Mo (molybdenum) by LDA => density of electronic states g(E) within roughly 0.2 eV on either side of the Fermi level 0.591 states/eV per atom, mean Fermi speed 8.263 10⁵ m/s, arithmetic mean of the Voigt and Reuss shear moduli 131.7 GPa, isotropic Young's modulus in the Voigt–Reuss–Hill (VRH) scheme 345.0 GPa, C11 530.9 GPa, C12 187.4 GPa [experiment: shear modulus = 120 GPa (bcc), Young's modulus = 331 GPa (298 K), C11 = 460 GPa (bcc), C12 = 176 GPa (single crystal, 293 K, ultrasonic)]
Ga2PBi (R3m), -1% uniaxial strain along [0001] by GGA-PBE => density of electronic states g(E) within roughly 0.2 eV on either side of the Fermi level 0.161 states/eV per atom, mean Fermi speed 4.258 10⁵ m/s, strain energy E_s 0.735 meV per atom, longitudinal stress in uniaxial tension (+) or compression (−) -0.815 GPa
Ag2CdPb (Pmm2) by LDA => density of electronic states g(E) within roughly 0.2 eV on either side of the Fermi level 0.317 states/eV per atom, mean Fermi speed 8.658 10⁵ m/s
rhombohedral CoAl (cobalt aluminide) (R-3m), (0001) plane strained biaxially by -1% by LAK => density of electronic states g(E) within roughly 0.2 eV on either side of the Fermi level 0.493 states/eV per atom, mean Fermi speed 4.803 10⁵ m/s, spin polarization ratio near the Fermi energy -41.49 %, maximum site-projected spin moment 1.543 μ_B
rock-salt lanthanum monosulfide by PW91 => density of electronic states g(E) within roughly 0.2 eV on either side of the Fermi level 0.589 states/eV per atom, mean Fermi speed 6.767 10⁵ m/s
rhombohedral InSb (indium(III) antimonide) (R-3m), at 2 GPa by revTPSS => density of electronic states g(E) within roughly 0.2 eV on either side of the Fermi level 0.546 states/eV per atom, mean Fermi speed 12.64 10⁵ m/s
CoPd3Ni2Si3 (I-4m2), at 6 GPa by AM05 => density of electronic states g(E) within roughly 0.2 eV on either side of the Fermi level 0.642 states/eV per atom
monoclinic NbWS4 (Cm), uniaxial [001] strain of +0.8% by PBE+D3(BJ) => density of electronic states g(E) within roughly 0.2 eV on either side of the Fermi level 0.448 states/eV per atom, strain energy E_s 0.557 meV per atom, longitudinal stress in uniaxial tension (+) or compression (−) 1.591 GPa
tetragonal Ca2TiRuO6 (P4/mmm), at the lattice parameters of Sr2TiRuO6 by rVV10 => density of electronic states g(E) within roughly 0.2 eV on either side of the Fermi level 0.361 states/eV per atom, spin polarization ratio near the Fermi energy 25.00 %
cubic TiRuAgAl (F-43m) by GGA-PBE => density of electronic states g(E) within roughly 0.2 eV on either side of the Fermi level 0.751 states/eV per atom, mean Fermi speed 3.645 10⁵ m/s
tetragonal Pb2FeTaO6 (lead iron tantalate) (P4/mmm), (001) plane strained biaxially by +1.6% by GGA-PBEsol (remark: not the ground state) => density of electronic states g(E) within roughly 0.2 eV on either side of the Fermi level 0.324 states/eV per atom, spin polarization ratio near the Fermi energy -51.35 %, maximum site-projected spin moment 2.863 μ_B, strain energy E_s 5.936 meV per atom, mean in-plane stress (negative in compression) 4.621 GPa [experiment: unstrained Pb2FeTaO6 (alloy, R3m): ordered moment = 3.08 μB (for Fe, 10 K, neutron powder diffraction)]
hexagonal Be3InPAs2 (P-6m2) by GGA-PBE => density of electronic states g(E) within roughly 0.2 eV on either side of the Fermi level 0.293 states/eV per atom
body-centered cubic ruthenium metal by r²SCAN => density of electronic states g(E) within roughly 0.2 eV on either side of the Fermi level 1.806 states/eV per atom, mean Fermi speed 3.944 10⁵ m/s
Li2MgPb (Fm-3m), on the lattice of Li2CdPb by GGA-PBEsol => density of electronic states g(E) within roughly 0.2 eV on either side of the Fermi level 0.246 states/eV per atom, mean Fermi speed 8.536 10⁵ m/s, arithmetic mean of the Voigt and Reuss shear moduli 20.23 GPa, isotropic Young's modulus in the Voigt–Reuss–Hill (VRH) scheme 50.28 GPa, C11 41.26 GPa, C12 28.27 GPa
cubic AsTe (Fm-3m), (001) plane strained biaxially by -1% by GGA-PBEsol => density of electronic states g(E) within roughly 0.2 eV on either side of the Fermi level 0.510 states/eV per atom, mean Fermi speed 15.16 10⁵ m/s, strain energy E_s 2.665 meV per atom, mean in-plane stress (negative in compression) -1.689 GPa
trigonal Si2SeCTe5 (P3m1), at 2 GPa by LDA (remark: doubtful) => density of electronic states g(E) within roughly 0.2 eV on either side of the Fermi level 0.163 states/eV per atom
trigonal SnC5 (P3m1) by r²SCAN => density of electronic states g(E) within roughly 0.2 eV on either side of the Fermi level 0.144 states/eV per atom
Sn2GeC (P-4m2) by vdW-DF2 => density of electronic states g(E) within roughly 0.2 eV on either side of the Fermi level 0.252 states/eV per atom, mean Fermi speed 3.867 10⁵ m/s, arithmetic mean of the Voigt and Reuss shear moduli 26.40 GPa, isotropic Young's modulus in the Voigt–Reuss–Hill (VRH) scheme 66.11 GPa, C11 77.28 GPa, C12 30.89 GPa
HfMoSe2Te2, 2D sheet by rVV10 => density of electronic states g(E) within roughly 0.2 eV on either side of the Fermi level 0.585 states/eV per atom
hexagonal NbP (niobium phosphide) (P-6m2), (0001) plane strained biaxially by -1.5% by MS2 => density of electronic states g(E) within roughly 0.2 eV on either side of the Fermi level 0.177 states/eV per atom, mean Fermi speed 3.290 10⁵ m/s
monoclinic Hf2CoPtSi4 (Pm), (001) plane strained biaxially by +4.5% by LDA => density of electronic states g(E) within roughly 0.2 eV on either side of the Fermi level 0.467 states/eV per atom, strain energy E_s 34.02 meV per atom, mean in-plane stress (negative in compression) 7.074 GPa
CdI2-type ferrous bromide (P-3m1), uniaxial [11-20] strain of -1% by rev-vdW-DF2 => density of electronic states g(E) within roughly 0.2 eV on either side of the Fermi level 0.926 states/eV per atom, mean Fermi speed 1.253 10⁵ m/s, spin polarization ratio near the Fermi energy -100 %, maximum site-projected spin moment 3.449 μ_B, strain energy E_s 0.454 meV per atom, longitudinal stress in uniaxial tension (+) or compression (−) -0.596 GPa [experiment: unstrained FeBr2 (P-3m1): ordered moment = 4.2 μB (for Fe, 4.2 K)]
tetragonal RuPdZnPb (P4mm), (001) plane strained biaxially by +1.6% by GGA-PBEsol => density of electronic states g(E) within roughly 0.2 eV on either side of the Fermi level 0.448 states/eV per atom, mean Fermi speed 4.644 10⁵ m/s, strain energy E_s 5.459 meV per atom, mean in-plane stress (negative in compression) 3.322 GPa
tetragonal LaFe2P2 (I4/mmm) by RPBE => density of electronic states g(E) within roughly 0.2 eV on either side of the Fermi level 0.754 states/eV per atom